AgSe (Fm3̄m) / DFT-PBEsol (remark: doubtful: it includes the strain energy of another functional's geometry) / ΔHf -0.02 eV atom⁻¹
MnS₂ (Fd3̄m) / MACE-MPA-0 (machine-learned potential) / average volume per atom 18.8 Å^3/atom [observed: MnS2 (Pa-3): volume 18.76 Å³/atom (diffraction)]
GeSc₂Se₂Te₂ (C2) / MS2 / theoretical E_gap 0.39 eV
Li₂NbO₆Ta (R3), shear strain of +0.75% between the [112̄0] and [0001] directions / DFT (LDA) / average electron effective mass 1.21 m₀
NaAuO2 (C2/m) / MACE-MPA-0 (machine-learned potential) (remark: without LO-TO splitting) / highest optical phonon frequency at Γ 538 cm^-1
NbO₆Sr₂Ti (P4/mmm), biaxial ε∥ = +3%, (100) plane / DFT (LDA) / average DOS within approximately ±0.2 eV of the Fermi level 0.197 states/eV per atom / total energy per atom referenced to zero strain 26.81 meV per atom / average in-plane stress (tensile positive) 11.34 GPa
Te-I, +2.4% (0001) biaxial strain, out-of-plane dimension fixed / r2SCAN+D3(BJ)-ATM / total energy per atom referenced to zero strain 3.878 meV per atom / average in-plane stress (tensile positive) 0.681 GPa
GeMgO₆Sc₂ (P2₁/c), 10 GPa / DFT-PBEsol (remark: without LO-TO splitting) / highest optical phonon frequency at Γ 727 cm^-1
cubic BaTiO3 (Pm-3m) / DFT-PBEsol / average volume per atom 12.6 Å^3/atom [observed: volume 12.87 Å³/atom (diffraction)]
W2MoGe3Si3 (Cm), +0.75% uniaxial strain along [001] / DFT-PBEsol / average volume per atom 14.2 Å^3/atom
Ge₂HfRu₂Sr (Pmn2₁), +2% uniaxial deformation along [010], cell otherwise fixed / DFT-PBE / mean nearest-neighbour distance 2.622 angstrom / minimum distance from Ru to its nearest neighbors 2.501 angstrom / longest center-to-vertex distance in the Ru coordination polyhedron 3.201 angstrom
WMoS4, sheet / HSE06@PBE / ionization energy 5.97 eV
Ag11CuSn4 (Fmm2), -3% biaxial strain in the (010) plane / DFT-r2SCAN / average DOS within approximately ±0.4 eV of the Fermi level 0.247 states/eV per atom / average in-plane stress (tensile positive) -3.547 GPa
SbGaAs2 (P-4m2) / WC / theoretical E_gap 0.00 eV
W2Mo2Se7Te (P3m1), +3% biaxial strain in the (0001) plane / PBE+D3(BJ) / directional harmonic mean hole mass ⟨1/mh*⟩⁻¹ 0.924 m₀ / total energy per atom referenced to zero strain 23.09 meV per atom / average in-plane stress (tensile positive) 5.871 GPa
Ba2TiPbO6 (Fm-3m) / TASK (remark: doubtful) / directional harmonic mean hole mass ⟨1/mh*⟩⁻¹ 1.238 m₀
Na2PtO2 (Immm) / DFT-PBE / lowest zone-centre optic mode frequency (negative when imaginary) 120.6 cm^-1 / one-third of the trace of the high-frequency dielectric tensor 4.452 / long-wavelength index of refraction (isotropic average) 2.110
Lu₂O₇Sn₂ (C2/m) / DFT-PBEsol / ΔHf -2.47 eV atom⁻¹
MgTe₂Zn (P4̄m2), biaxial ε∥ = +2.4%, (110) plane / PBE+D3(BJ) / average electron effective mass 0.12 m₀
hexagonal Na₃Sb (P6₃/mmc), biaxial ε∥ = +2.4%, (112̄0) plane / revPBE / lowest zone-centre optic mode frequency (negative when imaginary) 32.94 cm^-1
GeS₄Sb₂ (I4̄m2) / MACE-MPA-0 (machine-learned potential) / ΔHf -0.14 eV atom⁻¹
MgHgO2 (P3m1) / DFT-PBEsol (remark: doubtful) / lowest zone-centre optic mode frequency (negative when imaginary) 39.18 cm^-1
As₂CdK₂Zn (P6̄m2) / WC / ΔHf -0.40 eV atom⁻¹
BIn₂Sb₃ (P3̄m1) / DFT-r2SCAN / average volume per atom 24.2 Å^3/atom